{"compound": "GeSi2", "space_group": "P-3m1", "system": "+2% biaxial strain in the (0001) plane, other dimensions held", "method": "GW (G₀W₀@PBEsol)", "calculated direct band gap [eV]": 1.298}
{"compound": "rock-salt germanium monosulfide", "measured": "GeS (Pnma): smallest direct gap 1.59 eV (single crystal, 295 K, photoreflectance)", "method": "revPBE", "remark": "doubtful: the gap is so narrow that the bands may be crossed or inverted", "calculated direct band gap [eV]": 0.065}